Calculated properties

DFT (PBEsol) run on ordered Ge0.5Si0.5S2 (space group I-4) finished: atomic volume = 22.5 A^3/atom
DFT-LDA run on ordered In0.25Al0.75P0.25Sb0.75 (space group R3m), -3% uniaxial strain along [11-20] finished: atomic volume = 27.4 A^3/atom
MACE-MPA-0 (machine-learned potential) run on IrLa (space group P6_3/mmc) finished: atomic volume = 25.7 A^3/atom
HSE06 hybrid DFT run on ordered Sn2.5Ge1.5C (space group R3m), at 4 GPa finished: atomic volume = 22.2 A^3/atom
vdW-DF-cx run on GaAg2SrSi (space group I4mm) finished: atomic volume = 20.7 A^3/atom
MACE-MPA-0 (machine-learned potential) run on TaPO5 (space group P4/nmm) finished: atomic volume = 12.2 A^3/atom [measured: TaPO5 (P21/c): volume = 14.08 Å³/atom (diffraction)]
vdW-DF2 run on ZnRh2Mo (space group P4/mmm) finished: atomic volume = 15.5 A^3/atom
WC run on Cr4N (space group Cmmm), at 7.5 GPa finished: atomic volume = 10.0 A^3/atom
r2SCAN meta-GGA run on ordered Zn0.75Cd0.25S0.25Se0.5Te0.25 (space group Pm) finished: atomic volume = 24.8 A^3/atom
BEEF-vdW run on Na2AgScCl6 (space group R-3) finished: atomic volume = 25.6 A^3/atom
MS0 run on SnS2 (space group P21) finished: atomic volume = 30.5 A^3/atom
DFT (PBEsol) run on Cu4AgZr (space group F-43m) finished: atomic volume = 13.6 A^3/atom
vdW-DF-cx+U run on ordered Mg0.25Zn0.75Te (space group R3m) finished: atomic volume = 29.3 A^3/atom
HSE06 hybrid DFT run on LuY3Mg2 (space group P4/mmm) finished: atomic volume = 29.4 A^3/atom
r²SCAN+D4 run on ε-InSe (space group P-6m2) finished: atomic volume = 29.8 A^3/atom
r2SCAN meta-GGA run on VWCN (space group Pm) finished: atomic volume = 9.5 A^3/atom